Compound & Symmetry & System & Method & Result & experimental value \\
\hline
Li2CaSiO4 & P3121 & -1.2% uniaxial strain along [0001] & DFT-PBEsol & m$_{e}$* 0.61 m0 & - \\
AgLaO$_{6}$Ti$_{2}$ & P4/mmm & - & r²SCAN+D3(BJ) & volume 12 Å3/atom & - \\
Bi2OSBr2 & P-4m2 & - & HSE03 & computed E$_{g}$^dir 2.206 eV & - \\
cubic perovskite AlLaO$_{3}$ & - & +1.5% uniaxial strain along [111] & DFT (LDA) & strain energy 2.827 meV per atom; uniaxial stress (tension positive) 5.834 GPa & - \\
alpha-GeTe & R3m & - & DFT-r2SCAN & volume 28 Å3/atom & GeTe (Fm-3m): volume = 27.16 Å³/atom (diffraction) \\
Ta6V3Ni3C2 & Imm2 & - & DFT-PBE & ΔH$_{f}$ -0.4 eV/atom & - \\
Al$_{4}$CuNiW$_{2}$ & P4/mmm & -0.8% biaxial strain in the (001) plane & PET-OMat-S (machine-learned potential) & volume 14 Å3/atom & - \\
rhombohedral S$_{2}$W & - & -2.25% biaxial strain in the (0001) plane & PBE+D3(BJ) & strain component in the direction normal to (0001) 1.142 % & - \\